First-principles data

| crystal | symmetry | system | theory | remark | result | experimental value |
|---|---|---|---|---|---|---|
| GaAlMgSe2Te2 | C2, monoclinic | - | DFT-r2SCAN | - | volume 29 Å³/atom | - |
| PbSO | P213, cubic | - | MS2 | doubtful: it includes the strain energy of another functional's geometry | ΔEf -0.3 eV per atom | - |
| GaAl2ZnTi2 | P2/m, monoclinic | - | HSE12s | - | volume 15 Å³/atom | - |
| GeP | P-3m1 | sheet, 4 layers | DFT (LDA) | - | calculated band-gap energy 0.0 eV | bulk GeP (C2/m): band gap = 0.9 eV |